DFT results

Formula  Space group  Case  experiment  Functional  Remark  Result
Al₅AsSb₄  I-4  Te-for-Sb substitution (TeSb), site fraction 1/16  -  MS1  -  calculated largest energy gap near the Fermi level 1.566 eV; calculated ε(lowest unoccupied) − ε(highest occupied) 0.000 eV
Co₃Cu₄  I4mm  -  -  r2SCAN  -  ΔE_f 0.09 eV/atom
HfPdSn  P6₃mc  -  -  r2SCAN  -  a-axis lattice constant 4.478 Å; lattice constant c 6.898 Å
CoRe₂O₈  P-3m1  -  saturation moment per atom 0.1818 μB (powder, 2 K, VSM M-H curve to 9 T)  rev-vdW-DF2  -  magnetization M 0.27 μ_B/atom
HfZr3S4Se4  P1  neutral Se interstitial, 24-atom cell  -  r2SCAN  -  calculated largest energy gap near the Fermi level 0.584 eV; calculated ε(lowest unoccupied) − ε(highest occupied) 0.584 eV
Mg₃YZn₃  P6₃/m  (0001)-oriented surface, 6.8 Å slab  -  LDA  -  density of electronic states g(E) within roughly 0.2 eV on either side of the Fermi level 0.633 states/eV per atom
Ti₆CuGa₂  P-62m  neutral Ga vacancy (VGa), calculated in a cell of 27 atoms  -  HSE12s  -  density of electronic states g(E) within roughly 0.4 eV on either side of the Fermi level 0.900 states/eV per atom
Ba₆RhPd  C2/m  neutral Ba vacancy (VBa) (site 1 of 2), 32 atoms per supercell, pure elements as reference  -  r²SCAN+SOC  doubtful: it includes the strain energy of another functional's geometry  formation energy E_f 1.78 eV
NbVMn2  P4/mmm  (110) surface, 6.2 Å film  -  r2SCAN  doubtful  surface energy per unit area 2.02 J m⁻²
ScHfRuCo  P4mm  Zr-for-Hf substitution (ZrHf), site fraction 1/8  -  PBEsol  doubtful  total spin moment m_s of the cell 0.000 μ_B
Nb₂B₃  C2/c  Al-for-B substitution (AlB) (site 1 of 3), site fraction 1/30  -  HSE06  -  density of electronic states g(E) within roughly 0.4 eV on either side of the Fermi level 0.241 states/eV per atom
LuBiO3  R3c  (11-20) surface, 5.9 Å film  -  HISS  -  electron affinity χ 1.52 eV
bcc elemental iron  -  -  a = 2.94 Å (δ (bcc), high-temperature phase)  r2SCAN  -  a-axis lattice constant 2.864 Å
orthorhombic lanthanum gallium oxide  -  Hf-for-La substitution (HfLa), site fraction 1/8  undoped LaGaO3 (orthorhombic perovskite, Pnma): band gap 4.4 eV  r²SCAN+D3(BJ)-ATM  -  calculated largest energy gap near the Fermi level 4.074 eV; calculated ε(lowest unoccupied) − ε(highest occupied) 0.000 eV
FePd₂Ni₅  Pbam  -  -  PBEsol+DMFT  -  maximum long-time d-shell magnetic moment in the paramagnetic phase 2.769 μ_B; largest unscreened (instantaneous) d-shell local moment 2.922 μ_B
Sr₂FeTaO₆  P2₁/c  -  -  r²SCAN-L  not the ground state  magnetization M 0.50 μ_B/atom